Simulation summary

1. orthorhombic Al2Ru [No. 70], +1.5% strain applied along the [010] axis: HISS calculated band gap 0.76 eV; vs expt.: unstrained Al2Ru (Fddd): band gap 0.3 eV (polycrystal, 95% dense, Arrhenius fit of resistivity above 500 K)
2. tetragonal Au4Ge2Zn [No. 123]: HSE calculated band gap 0.00 eV
3. Ti3Rh3Ni2B [P-62m]: LDA (VWN) calculated band gap 0.00 eV
4. double perovskite Ba2O6SbSc, +0.75% isotropic strain within the (001) plane: HSE calculated band gap 5.19 eV; vs expt.: unstrained Ba2O6SbSc (Fm-3m): band gap 4.2 eV (powder, diffuse reflectance)
5. orthorhombic Rb2S2Te [No. 36]: HSE calculated band gap 2.00 eV
6. orthorhombic SiTa [No. 62], +1% strain applied along the [001] axis: GGA-PBEsol calculated band gap 0.00 eV
7. tetragonal Pt2Si2Y [No. 139]: GGA-PBEsol calculated band gap 0.00 eV; vs expt.: Pt2Si2Y (P4/nmm): band gap 0 eV (a metal, no gap)
8. monoclinic Ag4InSe8Y3 [No. 12], lattice fixed to that of Y3Ag4InS8: HSE calculated band gap 1.29 eV
9. Sr2Ag2AsPO8 [Amm2], -1% uniaxial strain along [010]: DD-RSH-CAM (remark: doubtful: the differences between the cells may be largely numerical noise or rounding) calculated band gap 5.47 eV
10. YGa6AlN8 [P-42m]: HISS+SOC calculated band gap 3.91 eV
11. Cu6SnWSe4S4 [Imm2], +1.6% biaxial strain in the (010) plane: DD-RSH-CAM calculated band gap 1.80 eV
12. tetragonal GaNi2Zr3 [No. 123]: HSE calculated band gap 0.00 eV